LaNbO4 (P-4m2), on the lattice of YNbO4 by DFT-PBEsol -> electron effective mass 0.75 mₑ
AlB2-type YB2 (P6/mmm), -3% uniaxial strain along [11-20], other dimensions held by DFT-PBEsol (remark: without LO-TO splitting) -> ω_max(Γ) 691 1/cm
orthorhombic SnHf2SiO8 (Pmmn, orthorhombic) by SevenNet-l3i5 (machine-learned potential) -> G_Hill 107.2 GPa, E_VRH 275.0 GPa, frequency of the highest optical mode at Γ in the computed cell 794.5 1/cm, ΔE vs. Immm order 13.35 meV per atom, Voigt-Reuss-Hill Poisson ratio ν_VRH 0.283, polycrystalline longitudinal elastic wave velocity v_l 6.800 km/s
trigonal Hg2SSe (P3m1, trigonal), [0001] axis strained uniaxially by +2% by PET-OMat-S (machine-learned potential) (remark: without LO-TO splitting) -> ω_max(Γ) 221 1/cm
trigonal CaCuAlSb2 (P3m1, trigonal), (0001) biaxial strain, ε = +0.75% by DFT-PBEsol -> lattice strain Δd/d_0 of the (0001) planes -0.674 %
rock-salt ZrN (Fm-3m) by DFT-PBEsol (remark: doubtful) -> C11 589.5 GPa [observed: C11 = 471 GPa (295 K, neutron scattering)]
orthorhombic La2ScCr (Pmm2, orthorhombic) by MACE-MPA-0 (machine-learned potential) -> formation energy from the elements 0.4 eV atom⁻¹
CuCo3 (P-6m2) by MACE-MPA-0 (machine-learned potential) -> volume 11 A^3/atom
monoclinic MgHfSi2O7 (C2, monoclinic), (010) biaxial strain, ε = +1.2% by r2SCAN+D3(BJ)-ATM -> calculated band gap 5.6 eV
tetragonal Mn2AgZn (P4/mmm, tetragonal) by DFT-PBEsol -> magnetization M 0.0 μ_B/atom
PbHgTe2 (P3m1) by DFT-PBEsol -> electron effective mass 0.09 mₑ
Ba2NiVO6 (P4/mmm) by DFT (LDA) -> magnetization M 0.0 μ_B/atom